Formula	Space group	System	Theory	Calculated E_gap [eV]	expt.
Zr6PdIn	Pm-3	-	HSE12	0.00	-
Ga4Al3P3Sb4	R3m, no. 160	-	SOGGA11	0.00	-
Zn3S2Te	P3m1, no. 156	under biaxial strain of -1% in the (0001) plane	HSE06	1.23	-
NiAl4	R-3m, no. 166	-	PBEsol+SOC	0.00	-
CrRh2Sn	I4/mmm, no. 139	+1% [110] uniaxial strain	HSE03	0.00	-
In2Se5S	P1, no. 1	-1% [001] uniaxial strain	DD-r²SCANH	1.58	-
TaNb3	Cmcm, no. 63	-	vdW-DF-cx	0.00	-
MgZn4O5	R-3m, no. 166	-	TPSS	1.45	Mg0.2Zn0.8O (wurtzite, P63mc): band gap 3.58 eV (film, 300 K, UV-Vis transmittance and reflectance)
chalcopyrite BeSiN2	I-42d	+1.5% biaxial strain in the (100) plane	RS-DDH	5.26	-
Cd6HgSe3Te4	R3m	-	PBEsol	0.00	-
LiZnP	P63mc, no. 186	-	HSE06	2.00	LiZnP (half-Heusler, F-43m): band gap 2.04 eV
Nb2H	C2/m, no. 12	-	rev-vdW-DF2	0.00	-
Ba2MgSeO6	Fm-3m, no. 225	-	HSE06	2.89	-
GeCu2O4	Fddd, no. 70	under biaxial strain of -1% in the (110) plane	HSE06	3.18	-
VZn3Cu2	P4/mmm, no. 123	-	HSE06	0.00	-
Hf3N4	Fd-3m	-	WC	0.80	Hf3N4 (cubic (c-Hf3N4), I-43d): band gap 1.8 eV